According to r²SCAN, C14 TiMn2 has an enthalpy of formation of -0.13 eV per atom. When it is measured, the formation enthalpy is -86.75 kJ/mol (298 K, drop calorimetry).
According to r²SCAN, Fe3Co2 [R-3m] has an enthalpy of formation of -0.16 eV per atom.
At the r2SCAN+U level, Cs3Cu5O4 [P21] shows an enthalpy of formation of -1.00 eV per atom.
According to r²SCAN, W4IrC3 [P-6m2] has an enthalpy of formation of -0.17 eV per atom.
According to r²SCAN, NdLuSc2O6 [P21/m] has an enthalpy of formation of -3.79 eV per atom.
At the r²SCAN level, CaCdZnSb2 [P3m1] shows an enthalpy of formation of -0.55 eV per atom.
According to r²SCAN, Mg2Ta2V2O9 [P-3c1] has an enthalpy of formation of -2.90 eV per atom.
At the r2SCAN+U level, Na4Li2Fe3(PO4)4 [P-1] shows an enthalpy of formation of -2.37 eV per atom.
According to r2SCAN+rVV10, rhombohedral P has an enthalpy of formation of 0.05 eV per atom. Experimentally, P (red, triclinic) has a formation enthalpy of -17.6 kJ/mol (298 K).
According to r²SCAN, CsKLiBiO3 [P21/m] has an enthalpy of formation of -1.58 eV per atom.
At the r²SCAN level, Zr3W4N12 [P4/nbm] shows an enthalpy of formation of -0.85 eV per atom.
According to r²SCAN, Sc4Ru3In [P4/mmm] has an enthalpy of formation of -0.63 eV per atom.